Simulation summary

monoclinic PtTe2 (platinum ditelluride) (C2/m) by rVV10 → lattice parameter a 7.009 Å, lattice parameter b 4.045 Å, unit cell dimension c 6.396 Å, mass per unit volume 8.835 g/cm3, mean distance to the closest neighbouring atom 2.743 Å, angle between the a and c axes of the conventional cell 111.0 deg [experimental value: PtTe2 (moncheite, P-3m1): density = 10.16 g/cm³]
monoclinic Sn2Hg2Ag4SOTe6 (Cm) by SevenNet-0 (machine-learned potential) → Hill-averaged shear modulus G_H 4.30 GPa, Hill Young's modulus E_H 12.00 GPa, highest Gamma-point phonon wavenumber of the calculated cell 595.3 cm^-1, Hill-averaged Poisson ratio 0.396, polycrystalline longitudinal elastic wave velocity v_l 1.997 km/s, v_t (polycrystal) 0.830 km/s
Rh2Zn4GeSi (P-6m2), Au substituting for Rh (next to 3 Ge and 8 Zn), 1 in 8 by PBEsol → energy of substitution 1.45 eV
orthorhombic Sn2AuNi (Pmmn) by HSE06 (remark: doubtful: it includes the strain energy of another functional's geometry) → ΔE_f -0.15 eV atom⁻¹
tetragonal Ga4PAs2Sb (P-42m), neutral P_As defect, 32-atom simulation cell, with respect to the elemental phases by r²SCAN+D3(BJ)-ATM (remark: doubtful: it includes the strain energy of another functional's geometry) → ΔE_f -0.01 eV
tetragonal NiZrSi (I4/mmm), (001) surface, 6.5 Å thick by r2SCAN → electron work function 2.97 eV
Pt8Ag (P-31m), (0001) surface, 6.8 Å film by r2SCAN → specific surface energy 1.66 J m⁻²
monoclinic NbTiCN (C2/m) by MACE-MPA-0 (machine-learned potential) (remark: without LO-TO splitting) → highest optical phonon frequency at Γ 641 cm^-1
Re2SeTe3 (P-1), neutral rhenium-on-selenium antisite, simulation box of 36 atoms by HSE06 → theoretical max. energy gap near E_F 0.808 eV, theoretical energy gap between occupied and unoccupied states 0.808 eV, total spin magnetic moment of the cell 3 μB, largest atomic spin magnetic moment 2.408 μB
thortveitite (Sc2Si2O7) (C2/m), Nb substituting for Sc, 1 in 6 by r2SCAN (remark: doubtful) → largest atomic spin magnetic moment 1.184 μB
rhombohedral CaGeO3 (calcium metagermanate) (R-3), (11-20) surface, 10.3 Å thick by LDA → EA 3.15 eV
trigonal Au2Pt7 (P-31m), (0001) surface, 13.7 Å thick by WC (remark: doubtful: it includes the strain energy of another functional's geometry) → specific surface energy 1.75 J m⁻²
rhombohedral Sn2SrAs2 (R-3m), Au_Sn defect, 1 out of 14 by r2SCAN → lattice parameter a 4.222 Å, unit cell dimension c 27.12 Å, average distance from the impurity site to the 3 nearest atoms 2.555 Å, relative change in mean atomic volume -0.395 %
tetragonal ordered Sn0.2Ge0.8 (I41/a), (101) surface, 9.9 Å layer with hydrogen surface passivation by HSE06 → theoretical min. direct gap 1.880 eV
orthorhombic AlGa2InAs4 (Pmm2), neutral As_In defect, 32-atom simulation cell by OFR2 → theoretical energy gap between occupied and unoccupied states 0.090 eV
monoclinic Ni8Ir2Fe (C2/m), (110) surface, 6.8 Å thick by PBEsol → electron work function 4.95 eV
hexagonal Mo2TaZrS8 (P-6m2), neutral V_Mo defect, 36-atom simulation cell by rev-vdW-DF2 → density of states N(E) averaged over approximately E_F ± 0.4 eV 0.361 states/eV per atom
trigonal AuSb4Te7 (P-3m1), Bi_Sb defect (site 2 of 2), 1 out of 12 by optB88-vdW (remark: doubtful: it includes the strain energy of another functional's geometry) → energy of substitution -0.32 eV
orthorhombic CuAg6Au5 (Immm), neutral V_Ag defect (next to 4 Ag, 6 Au and 2 Cu), 36-atom simulation cell, with respect to the elemental phases by optPBE-vdW (remark: doubtful: it includes the strain energy of another functional's geometry) → ΔE_f 0.42 eV
Hf3Zr3Zn2O2 (Cm) by r2SCAN → average distance d_avg from Zr to the 2 nearest atoms 2.285 Å, average distance d_avg from Hf to the 2 nearest atoms 2.261 Å
Ba2Pt6GeAs (R-3m), (10-10) surface, 7.7 Å film by r²SCAN+SOC → electron work function 3.95 eV
monoclinic Ga4In4P3As5 (Pm), neutral V_Ga defect (site 3 of 4), 32-atom simulation cell, with respect to the elemental phases by SevenNet-l3i5 (machine-learned potential) → ΔE_f 2.49 eV
tetragonal BiBa7Sb2O2 (I4/mmm) by GAM → density of states N(E) averaged over approximately E_F ± 0.4 eV 0.499 states/eV per atom
CdO (I4/mcm) by r2SCAN → volume 17.2 A^3/atom [experimental value: CdO (Fm-3m): volume = 12.95 Å³/atom (diffraction)]